DFT results

BaHfSb2O8 (C2/m) / PBEsol (remark: doubtful) / hole mass (harmonic mean over directions): 3.348 m_e
Hf2S (P63/mmc), +1.5% biaxial strain in the (0001) plane / rev-vdW-DF2 / volume: 19.5 Å³ per atom
HfGaAs (#129) / PBEsol / formation energy: -0.62 eV per atom
Cs2Ba2AsSb (#99), under 1 GPa / HSE06 / computed smallest direct gap: 1.657 eV
FrK3Br4 (#65) / HISS+SOC (remark: without LO-TO splitting) / highest zone-center phonon: 127 cm⁻¹
CsPSO2 (#71) / MACE-MPA-0+D3(BJ) (machine-learned potential) (remark: doubtful: the cell and its end members may not have kept one structure) / energy of mixing from CsPS3 and CsPO3 in the Immm structure: 83.35 meV/atom
GaAlB2N4 (#38) / HSEsol / computed smallest direct gap: 4.388 eV
AsNO (P32) / r2SCAN (remark: without LO-TO splitting) / highest zone-center phonon: 1017 cm⁻¹
InGaBi2S2 (#8) / r²SCAN+D3(BJ) / volume: 28.6 Å³ per atom
Ag5Sn (#5) / HSE06 / lowest optical phonon at the zone centre (negative if imaginary): 59.43 cm⁻¹
ZnGaAlSe3Te (#1) / r2SCAN (remark: without LO-TO splitting) / highest zone-center phonon: 356 cm⁻¹
rhombohedral Sb2Te3 (R-3m), +1.6% uniaxial strain along [1-100], other dimensions held / MACE-MPA-0+D3(BJ) (machine-learned potential) / lowest optical phonon at the zone centre (negative if imaginary): 53.93 cm⁻¹
AgNi2Cu3 (#191) / HSE06 / volume: 13.3 Å³ per atom
Mg3ZnSe3Te (#6) / HISS / electron effective mass: 0.19 electron masses
BC8 Si, under 4 GPa / PET-OMAD-S (machine-learned potential) / volume: 17.2 Å³ per atom; vs experiment: Si (Ia-3) at ambient pressure: volume = 18.26 Å³/atom (diffraction)
Pt (Fm-3m), +3% uniaxial strain along [001], other dimensions held / WC / density of states within about 0.2 eV of the Fermi level: 1.890 states/eV per atom / mean Fermi velocity: 4.074 10⁵ m/s / Drude plasma energy (mean over directions): 8.537 eV / Drude plasma energy (in the basal plane): 8.550 eV / Drude plasma energy (along c): 8.510 eV / resistivity times mean free path, ρλ (mean over directions): 3.585 10⁻¹⁶ Ω m²; vs experiment: unstrained Pt (Fm-3m): plasma energy = 6.6 eV (300 K, infrared Drude fit); unstrained Pt (fcc, Fm-3m): plasma energy = 5.15 eV (optical)